compound & space group & system & theory & remark & result & experimental value \\
\hline
IrNiSi2 & Pmm2 & (110) surface, 8.9 Å film & DFT-LDA & - & density of states within about 0.2 eV of the Fermi energy 0.322 states/eV per atom & - \\
ordered Si$_{0.5}$Ge$_{0.5}$ & P2$_{1}$ & neutral V$_{\mathrm{Si}}$ defect (site 7 of 8), in the germanium-rich limit, using a cell of 32 atoms & r2SCAN meta-GGA & doubtful & formation enthalpy 3.16 eV & - \\
CaMg$_{2}$Sb$_{2}$ & P$\bar{3}$m1 & (0001) surface plane, 15.2 Å slab & DFT (PBE) & - & ionisation energy 3.93 eV & - \\
MnBi$_{2}$Se$_{4}$ & P$\bar{1}$ & Pb$_{\mathrm{Bi}}$ defect (7-fold site), substitution level 1/8 & DFT (PBEsol) & not the ground state & substitution energy E$_{sub}$ -0.31 eV & - \\
PbSn$_{4}$Te$_{5}$ & I4/mmm & (110) surface plane, 9.7 Å slab & PET-MAD-S 1.6 (machine-learned potential) & - & surface formation energy 0.26 J/m^2 & - \\
YScAlN$_{3}$ & P1 & Zr$_{\mathrm{Sc}}$ defect (site 2 of 2), substitution level 1/4 & r2SCAN meta-GGA & - & lattice constant a 3.178 Å; b 5.533 Å; c 8.425 Å; mean dopant-site bond length (CN = 6) 2.259 Å; ΔV$_{atom}$/V$_{atom}$ 0.299 % & - \\
perovskite CaRuO$_{3}$ & - & (100) surface plane, 5.5 Å slab & r2SCAN meta-GGA & doubtful: it includes the strain energy of another functional's geometry & surface formation energy 1.63 J/m^2 & - \\
ordered In$_{0.5}$Ga$_{0.5}$P & P3m1 & Cd$_{\mathrm{In}}$ defect (site 3 of 3), substitution level 1/9 & DFT-LDA & doubtful: it includes the strain energy of another functional's geometry & substitution energy E$_{sub}$ 0.96 eV & - \\
bcc K & - & (001) surface plane, 10.4 Å slab & AM05 & - & vacuum work function 2.17 eV & K (Im-3m): work function = 2.25 eV (mean of literature values) \\
WAl$_{4}$ & I4/m & Mo$_{\mathrm{W}}$ defect, substitution level 1/5 & DFT (PBE) & - & density of states within about 0.4 eV of the Fermi energy 0.461 states/eV per atom & - \\
Fe & Fm$\bar{3}$m & (110) surface plane, 4.8 Å slab & DFT (PBE) & doubtful & density of states within about 0.2 eV of the Fermi energy 1.917 states/eV per atom & - \\
InGaAl2O6 & R3 & neutral In-on-Ga antisite, 40-atom cell & DFT (PBEsol) & - & average nearest-neighbor outward relaxation at the defect site 0.105 Å; maximum host-atom displacement 0.149 Å & - \\
Na$_{4}$Mg$_{2}$SeS$_{3}$ & Fmm2 & - & PBEsol+D3(BJ) & doubtful & directionally averaged hole effective mass (harmonic mean) 2.574 m_0 & - \\
Mg$_{2}$GeSiN$_{4}$ & Pc & - & DFT-LDA & - & calculated band-gap energy 3.47 eV & - \\
MgSiN$_{2}$ & R$\bar{3}$m & (10$\bar{1}$0) surface plane, 4.9 Å slab & DFT (PBEsol) & - & average nearest-neighbor distance ⟨d$_{NN}$⟩ 1.757 Å; distance between the top and bottom atomic planes of the slab 7.513 Å; minimum atomic pair distance r$_{min}$ 1.628 Å & - \\
LaCrGe$_{3}$ & P6$_{3}$/mmc & - & DFT-LDA & - & density of states within about 0.4 eV of the Fermi energy 0.413 states/eV per atom; spin polarisation of the electronic states near the Fermi level -2.52 %; highest spin moment of any atom 1.812 μB & ordered moment = 1.25 μB (hexagonal BaNiO3-type, for Cr) \\
ZrSnS$_{2}$Se$_{2}$ & P2/m & - & DFT-LDA & doubtful & density of states within about 0.2 eV of the Fermi energy 0.185 states/eV per atom & - \\
B2 W$_{0.5}$Mo$_{0.5}$ & Pm$\bar{3}$m & (110) surface plane, 8.9 Å slab & r2SCAN meta-GGA & - & average nearest-neighbor distance ⟨d$_{NN}$⟩ 2.670 Å; distance between the top and bottom atomic planes of the slab 6.601 Å; minimum atomic pair distance r$_{min}$ 2.658 Å & - \\
ScIn$_{2}$N$_{3}$ & Cc & - & vdW-DF-cx & doubtful & directionally averaged hole effective mass (harmonic mean) 1.154 m_0 & - \\
Hf$_{3}$As$_{2}$S$_{3}$ & P$\bar{6}$2m & neutral V$_{\mathrm{As}}$ defect, simulation box of 24 atoms & r2SCAN meta-GGA & - & average nearest-neighbor outward relaxation at the defect site 0.236 Å; maximum host-atom displacement 0.349 Å & - \\
ordered Al$_{0.75}$Ga$_{0.25}$P & Cm & neutral V$_{\mathrm{Al}}$ defect (site 1 of 3), simulation box of 32 atoms & DFT (PBEsol) & doubtful: the moment doesn't fit the electron count, so bands are partly filled on this k-mesh & net spin magnetization integrated over the cell 1.152 μB; highest spin moment of any atom 0.198 μB & - \\
TiW & Cmmm & (010) surface plane, 13.7 Å slab & DFT (PBE) & - & vacuum work function 4.57 eV & - \\
α-Al$_{2}$O$_{3}$ & - & (0001) surface plane, 8.7 Å slab & DFT (PBEsol) & - & CBM depth below vacuum 1.81 eV & Al2O3 (phase not stated): electron affinity = 1.92 eV \\
HfZrCN & R3m & (11$\bar{2}$0) surface plane, 8.1 Å slab & DFT (PBEsol) & - & average nearest-neighbor distance ⟨d$_{NN}$⟩ 2.182 Å; distance between the top and bottom atomic planes of the slab 6.456 Å; minimum atomic pair distance r$_{min}$ 2.113 Å & - \\
ε-InSe & P-6m2 & sheet, 3 layers & PBE+D3(BJ) & - & CBM depth below vacuum 4.66 eV & InSe (layered, R3m): electron affinity = 4.45 eV (few layers) \\
H$_{5}$As$_{3}$O$_{10}$ & P$\bar{1}$ & 2D sheet, 2-layer & rev-vdW-DF2 & - & ionisation energy 7.66 eV & - \\
alpha-Ti & P63/mmc & (11-20) surface, 7.2 Å film & spline MEAM (force field) & - & surface formation energy 1.69 J/m^2 & Ti (P63/mmc): mean surface energy = 1.7 J/m² \\
TaCu & R$\bar{3}$m & (11$\bar{2}$0) surface plane, 9.7 Å slab & RPBE & doubtful & density of states within about 0.2 eV of the Fermi energy 0.754 states/eV per atom & - \\
Mg$_{4}$GeSiO$_{8}$ & P3m1 & neutral V$_{\mathrm{O}}$ defect (site 4 of 4), 28 atoms per supercell, pure elements as reference & MACE-MPA-0 (machine-learned potential) & - & formation enthalpy 4.51 eV & - \\
Pt$_{2}$S$_{2}$TeSe & - & 2D sheet & GLLB-SC & - & calculated band-gap energy 1.73 eV & - \\
L10 AgPd & P4/mmm & - & DFT (PBE) & - & density of states within about 0.4 eV of the Fermi energy 0.543 states/eV per atom; G$_{H}$ 38.77 GPa; VRH-averaged elastic modulus E 105.5 GPa; enthalpy of mixing ΔH$_{mix}$ with respect to pure Fm$\bar{3}$m silver and Fm$\bar{3}$m palladium -39.07 meV/atom; ν$_{H}$ 0.360; polycrystalline longitudinal sound velocity 4.063 km/s & - \\
ScInGa$_{2}$Al$_{2}$N$_{6}$ & Cm & - & PBEsol0 & - & calculated band-gap energy 3.89 eV & - \\